Calculated properties

According to r2SCAN, chalcopyrite CdSnAs₂ (under biaxial strain of +1.5% in the (001) plane) has an atomic volume of 28.7 A^3/atom. Experiment gives C6F4I2 (P21/c) a volume of 17.39 Å³/atom (180 K, diffraction). At the HSE06+D3 level, C₆F₄I₂ (space group P2₁/c) shows an atomic volume of 18.7 A^3/atom. At the rev-vdW-DF2 level, Hf₂PdZn (space group Fm3̄m) shows an atomic volume of 18.1 A^3/atom. According to PET-OMat-S (machine-learned potential), RuAg₂O₂F₄ (space group C2/m) (under biaxial strain of -2% in the (010) plane) (remark: doubtful: it relaxed to a cell whose proportions differ from the given one's by over 8%) has an atomic volume of 18.2 A^3/atom. According to vdW-DF2, SnGe₄Si₇ (space group P3m1) (under biaxial strain of +3% in the (0001) plane) has an atomic volume of 25.3 A^3/atom. At the r2SCAN+D3(BJ) level, CTe₂ (space group Ibam) shows an atomic volume of 34.4 A^3/atom. In experiments on C2H5NO2 (P31) at ambient pressure, the volume is 7.71 Å³/atom (100 K, diffraction). At the r2SCAN+D3(BJ) level, γ-glycine (C2H5NO2) (space group P31) (at 2 GPa) shows an atomic volume of 7.1 A^3/atom. At the PBEsol level, FeCo₃ (space group Pmmn) (at 5 GPa) shows an atomic volume of 10.0 A^3/atom. According to r2SCAN, ordered Mg₃In₀.₅Al₀.₅ (space group P4/mmm) has an atomic volume of 21.3 A^3/atom. According to HSE06, RbYbSe2 (space group P63/mmc) has an atomic volume of 29.5 A^3/atom. At the PBEsol level, BeZn₄S₅ (space group R3m) shows an atomic volume of 18.2 A^3/atom. According to r2SCAN+D3(BJ), C6Cl6 (space group P21/c) has an atomic volume of 18.6 A^3/atom.